Simulation summary

formula  space group  system  theory  calculated band gap [eV]  measured
MgSnN2  I-42d  -1% uniaxial strain along [100]  r²SCAN  1.5  unstrained MgSnN2 (alloy, Fm-3m): band gap = 2.3 eV
LaYCu$_2$O$_2$Te$_2$  P4mm  -  B1WC  2.1  -
BiAlPAs  P-4m2  -  SCAN  0.0  -
Zn2GaPN4  I-4  +3% biaxial strain in the (001) plane  PBEsol  2.2  -
CuZn$_2$AlS$_4$  I-42m  -  LDA  1.8  -
ScSe  P63/mmc  -  HSE06  0.0  -
AgBi$_3$O$_6$  P2/m  -  PBEsol  0.7  -
cubic ZnSe  -  -  HSE06  2.4  band gap = 2.7 eV (p-type)
Pt2Pb3Se2Te3  R3m  -  r2SCAN+rVV10  0.0  -
BVO4  I41/amd  -  DD-RSH-CAM  2.8  -
CoAlSi  P2$_1$/m  -  HISS  0.0  -
Cu$_2$GeS$_2$Se  Imm2  +1% biaxial strain parallel to (001)  LDA  0.0  -